rhombohedral NiAg₂O₂ (R-3m) was studied in r2SCAN, where its enthalpy of formation equals -0.6 eV/atom.

CdPbSSe (P3m1) was studied in AK13, where its calculated band gap Eg equals 2.0 eV.

monoclinic PbMgSr₂S₄ (P2/m) was studied in PBEsol, where its incompressibility equals 59 GPa.

Within r2SCAN, orthorhombic Hg₂Cd₃S₄Te (Imm2) is found to have a lowest Γ-point phonon frequency excluding acoustic modes (imaginary reported as negative) of 14.01 cm^-1.

MgGaAlSeSTe2 (P1) (+1% biaxial strain in the (010) plane) was studied in MACE-MPA-0 (machine-learned potential), where its E_strained − E_unstrained equals 1.141 meV per atom and its mean in-plane stress σ∥ (positive = tensile) equals 0.626 GPa.

H2SO4 (C2/c) was studied in r²SCAN+D3(BJ) (remark: doubtful), where its atomic volume equals 11 Å³ per atom. In the lab, it shows a volume of 11.15 Å³/atom (diffraction).

orthorhombic Al₃BP₃As (Pmm2) was studied in r2SCAN, where its longest As–X distance (X = first-shell neighbor) equals 2.402 Å.

Within r²SCAN+rVV10, tetragonal PbSrO₂ (P4mm) (remark: doubtful: the cell and its end members may not have kept one structure) is found to have a formation energy referenced to the P4/nmm phases of PbO and SrO of -3.609 meV per atom.

tetragonal AgCoHf₄ (P4/mmm) was studied in r²SCAN+rVV10, where its magnetic moment per atom equals 0.2 μ_B/atom.

Within HSE06, ScAlN2 (R3m) is found to have a calculated minimum vertical band gap of 4.372 eV.

Within r2SCAN, tetragonal ordered InSb₀.₅P₀.₅ (P-4m2) is found to have a lowest Γ-point phonon frequency excluding acoustic modes (imaginary reported as negative) of 51.66 cm^-1, a κl,avg (300 K) of 14.82 W/mK, a lattice contribution to the thermal conductivity normal to the c axis at 300 K of 15.78 W/mK, a c-axis lattice thermal conductivity at 300 K of 12.91 W/mK and a κl,avg (300 K, no isotope scattering) of 14.89 W/mK.

tetragonal CrTi₄ (I4/m) was studied in HSE06, where its DOS near EF (about ±0.2 eV) equals 0.724 states/eV per atom.

rhombohedral Cu₂NiCa (R3m) was studied in PBEsol, where its atomic volume equals 17 Å³ per atom.

Within LDA, tetragonal GaHg₂AgS₄ (I-42m) (remark: doubtful: the gap is so narrow that the bands may be crossed or inverted) is found to have a calculated minimum vertical band gap of 0.083 eV.

tetragonal Ir₃Ge (I4/mcm) was studied in PBEsol, where its single-crystal elastic constant C33 equals 499.4 GPa, its single-crystal elastic constant C44 equals 112.5 GPa, its maximum phonon frequency at Γ (simulation cell) equals 292.2 cm^-1, its Hill-averaged Poisson ratio equals 0.324, its vL (polycrystal) equals 5.005 km s⁻¹ and its vt (polycrystal) equals 2.555 km s⁻¹.

trigonal LuBaO₆Br (P312) was studied in r²SCAN+D3(BJ)-ATM, where its atomic volume equals 16 Å³ per atom.

Within PET-OMat-S (machine-learned potential), trigonal WVCN (P3m1) (-0.8% uniaxial deformation along [11-20]) is found to have an atomic volume of 10 Å³ per atom.

Within MACE-MPA-0 (machine-learned potential), cubic ZnRuK₂C₆N₆ (Fm-3m) (remark: without LO-TO splitting) is found to have a highest optical phonon frequency at Γ of 2169 cm^-1.

trigonal NaCsSeF₆ (P312) ((0001) biaxial strain, ε = +2%) was studied in r2SCAN, where its lowest Γ-point phonon frequency excluding acoustic modes (imaginary reported as negative) equals 20.34 cm^-1, its direction-averaged optical dielectric constant equals 2.065, its mean long-wavelength refractive index equals 1.437 and its signed birefringence (nε − nω) equals -0.008.

Within r2SCAN, tetragonal B₇NSb₆ (I-4m2) is found to have a calculated density of 5.982 g/cm^3, a mean nearest-neighbour distance of 2.181 Å, a unit-cell parameter a of 3.598 Å, a c of 35.18 Å and an average nearest-neighbor distance at the 4-coordinate Sb site of 2.235 Å.

cubic perovskite MoBaO₃ (Pm-3m) ((001) biaxial strain, ε = +1.2%) was studied in v2-sregTM, where its calculated band gap Eg equals 0.0 eV.

tetragonal ZnP₂ (I4₁22) was studied in LDA, where its enthalpy of formation equals -0.2 eV/atom. Experimentally, ZnP2 (phase not stated) has a formation enthalpy of -24.3 kcal/mol (298 K).

Within HISS+SOC, tetragonal AgBaSi₃ (I4mm) is found to have a calculated band gap Eg of 0.0 eV.

rhombohedral GaIrCaSi (R3m) was studied in PBEsol, where its ρ(300 K) equals 22 uOhm cm.

NiAs-type NbS was studied in HISS (remark: without LO-TO splitting), where its highest optical phonon frequency at Γ equals 399 cm^-1.

monoclinic ThAgLiK₂O₄ (Cm) was studied in HSE06 (remark: without LO-TO splitting), where its highest optical phonon frequency at Γ equals 626 cm^-1.

Sc6CuAuIn4 (I4/mmm) was studied in r2SCAN, where its unit-cell parameter a equals 4.718 Å, its c equals 22.66 Å, its calculated density equals 6.515 g/cm^3, its mean nearest-neighbour distance equals 2.982 Å, its shortest Sc nearest-neighbour distance equals 2.868 Å and its longest Sc–X distance (X = first-shell neighbor) equals 3.336 Å.

Within PBEsol, orthorhombic ordered Hf₀.₅Zr₀.₅N (Pmma) (remark: without LO-TO splitting) is found to have a highest optical phonon frequency at Γ of 653 cm^-1.

monoclinic AgYSe₂ (C2/m) (under biaxial strain of +1% in the (010) plane, other dimensions fixed) was studied in PBEsol (remark: without LO-TO splitting), where its highest optical phonon frequency at Γ equals 197 cm^-1.

cubic NiCa₄ (Pm-3m) was studied in PBEsol, where its lowest Γ-point phonon frequency excluding acoustic modes (imaginary reported as negative) equals 73.30 cm^-1.

Hg3As2I2 (C2/m) (at 3 GPa) was studied in HSE06+D3(BJ), where its calculated band gap Eg equals 0.2 eV.

tetragonal BaTiO3 (P4mm) was studied in rigid-ion Morse (force field) (remark: doubtful), where its atomic volume equals 13 Å³ per atom. Experiment gives BaTiO3 (P4mm) a volume of 12.81 Å³/atom (298 K, diffraction).